Calculated properties

ordered Hf₀.₅Zr₀.₅N (P-6m2) was studied in PBE, where its formation energy equals -1.71 eV per atom.
Within r2SCAN, In₂CdSiO₆ (I4/m) is found to have a computed band gap of 0.63 eV.
Within GW (G₀W₀@PBE), ZrLi₂N₂ (P-3m1) (under uniaxial strain of +3% in the [11-20] direction) is found to have a computed band gap of 2.57 eV.
WPCl (P-6m2) was studied in rev-vdW-DF2, where its unit-cell parameter a equals 3.032 angstrom, its cell parameter along the c axis equals 13.22 angstrom, its ρ_calc equals 7.898 g/cm³ and its average nearest-neighbor distance equals 2.515 angstrom.
PbZrO3 (Amm2) was studied in PBE, where its computed band gap equals 2.66 eV.
ordered AlP₀.₅As₀.₅ (R3m) (at 2 gigapascals) was studied in GW (G₀W₀@PBE), where its computed direct gap Eg,dir equals 2.956 eV.
Within PBEsol, rutile HfO2 (P42/mnm) is found to have a formation energy of -3.63 eV per atom. As measured, HfO2 (phase not stated) has a formation enthalpy of -271 kcal/mol (298 K).
zincblende Si₀.₅Ge₀.₅ (F-43m) was studied in r2SCAN (remark: without LO-TO splitting), where its ω_max(Γ) equals 416 cm⁻¹. Experiment gives Si0.5Ge0.5 (diamond-type random alloy, Fd-3m) a highest zone-centre phonon of 490 cm⁻¹ (film, 300 K, Raman scattering).
PbFe2SnO6 (R3) was studied in PBE, where its volume equals 12.4 A^3/atom.
Within PW91, ordered Ga₀.₅Al₁.₅O₃ (Cm) (+1.6% strain along the [001] axis, no transverse cell relaxation) is found to have a CBM effective mass of 0.33 mₑ.
Sn3Ge3N8 (C2) was studied in RPBE, where its orientationally averaged effective hole mass (harmonic average) equals 1.550 mₑ.
Pt₄ZrY (F-43m) was studied in PBEsol, where its DOS within ~0.2 eV of EF equals 0.606 states/eV per atom.
Within PET-MAD-S 1.6 (machine-learned potential), a 2D slab of Al₂BN₃ (isotropic in-plane strain of +1%) is found to have a strain energy per atom of 5.908 meV atom⁻¹ and a mean in-plane 2D stress (positive = tensile) of 2.522 N/m.
SnVSr₂S₆ (P-3m1) (at 6 gigapascals) was studied in PBE, where its magnetization M equals 0.10 Bohr magnetons per atom.
Within PW91, Pb₂CGe (P-4m2) (remark: doubtful: it includes the strain energy of another functional's geometry) is found to have a formation energy of 0.98 eV per atom.
RhRu₁₁ (Amm2) (+1.2% (010) biaxial strain) was studied in r2SCAN, where its DOS within ~0.4 eV of EF equals 0.832 states/eV per atom and its average in-plane normal stress (+ tensile, − compressive) equals 8.086 GPa.
Within LDA, SbVS₄ (P3m1) (remark: doubtful: it includes the strain energy of another functional's geometry) is found to have a formation energy of -0.52 eV per atom.
Mo (at 5 gigapascals) was studied in LDA (VWN), where its DOS within ~0.2 eV of EF equals 0.633 states/eV per atom and its average vF equals 7.973 10⁵ m/s.
Within RPBE, SnSiGe₂O₈ (C2/c) (remark: doubtful: it includes the strain energy of another functional's geometry) is found to have an energy difference ΔE with respect to the P-1 ordered configuration of 0.058 meV atom⁻¹.
Nb₂SrBa₃O₉ (P6₃/mmc) (under uniaxial strain of +1.5% in the [1-100] direction) was studied in HSE06@PBE, where its computed band gap equals 5.31 eV.
In3GaP4 (Amm2) (+2.25% shear strain between [100] and [010]) was studied in PBEsol, where its lowest zone-center optical phonon frequency (negative if imaginary) equals 51.19 cm⁻¹.
ScLaTe₃ (P3m1) was studied in PBE+D3(BJ), where its CBM effective mass equals 1.73 mₑ.
Pb₆OTe₅ (C2/m) was studied in PBE, where its volume equals 33.1 A^3/atom.
Within revPBE, MoW₂ (P-3m1) (+3% biaxial strain in (0001), no Poisson relaxation) is found to have a DOS within ~0.2 eV of EF of 0.514 states/eV per atom and an average vF of 7.298 10⁵ m/s.